DFT results

We ran DFT (r2SCAN) on In2GaAlP4 (Pm) and found that its calculated max. energy gap near EF is 1.666 eV and its calculated gap between the highest occupied and lowest unoccupied levels is 1.666 eV. Measurements on Al0.25Ga0.25In0.5P (alloy, F-43m) find a band gap of 2.25 eV (disordered alloy, at direct-indirect crossover composition). When MgHOF (Pnma) is calculated with r2SCAN0, the calculated max. energy gap near EF is 8.118 eV and the calculated gap between the highest occupied and lowest unoccupied levels is 8.118 eV. When Ca4PtAu (P4/mmm) is calculated with mBEEF, the average DOS within approximately ±0.2 eV of the Fermi level is 0.419 states/eV per atom. We ran DFT (r2SCAN) on Mn2Co2Ni2Au2N (Fmmm) (remark: doubtful: it includes the strain energy of another functional's geometry) and found that its mixing enthalpy with respect to I4/mmm Mn2Ni4Au2N and I4/mmm Mn2Co4Au2N is 4.287 meV atom⁻¹. We ran r2SCAN+SOC on a (100)-oriented Zr4Ag3 surface (I4/mmm) (6.7-Å-thick slab) and found that its workfunction is 3.39 eV. We ran Stillinger-Weber (force field) on Hg3STe2 (Imm2) and found that its GH is 15.93 GPa, its isotropic Young's modulus in the Voigt–Reuss–Hill (VRH) scheme is 43.07 GPa, its νH is 0.352, its vL (polycrystal) is 2.940 km/s, its S-wave velocity of the polycrystalline material is 1.406 km/s and its θD from elastic constants is 150.6 K. When niobium replacing titanium (next to 8 Ti, 2 W and 4 Zn) in Ti5WZn2 (I4/mmm) (on 1 of 20 sublattice sites) is calculated with r2SCAN+SOC, the average DOS within approximately ±0.4 eV of the Fermi level is 1.189 states/eV per atom. When Sc2InGa4AlAs8 (Pm) is calculated with DFT (PBEsol), the E_form is -0.37 eV atom⁻¹. When RuCo4In3 (P4/mmm) is calculated with DFT (PBEsol), the net spin moment is 0.54 Bohr magnetons per atom. When the (100) surface of CdSe (P42/mnm) (11.1 Å film) is calculated with hybrid DFT (HSE06), the E_surf is 0.20 J/m². We ran DFT (PBEsol) on NbB (I41/amd) and found that its mean atomic volume is 11.2 A^3/atom. Measurements on NbB (Cmcm) find a volume of 11.39 Å³/atom (diffraction). We ran optB86b-vdW on boron replacing silicon (site 2 of 5) in triclinic CaSi2O5 (on 1 of 8 sublattice sites) and found that its net spin magnetisation per cell is 1 Bohr magnetons and its maximum local spin moment is 0.570 Bohr magnetons. When Y2Ni2Si (C2/m) is calculated with DFT (PBEsol), the average DOS within approximately ±0.4 eV of the Fermi level is 0.704 states/eV per atom. We ran DFT-LDA on the (11-20) surface of HgZnS2 (R3m) (5.9 Å film) and found that its E_vac − E_CBM is 4.28 eV. When a neutral vanadium antisite on the gallium site (site 1 of 2) in V12Ga3Sn (Pmmm) (32-site supercell) is calculated with DFT-LDA, the average DOS within approximately ±0.4 eV of the Fermi level is 1.324 states/eV per atom. When Ag9Cu (P2/m) is calculated with DFT (r2SCAN), the mean bond length at the Ag site for 12-fold coordination is 2.880 angstrom.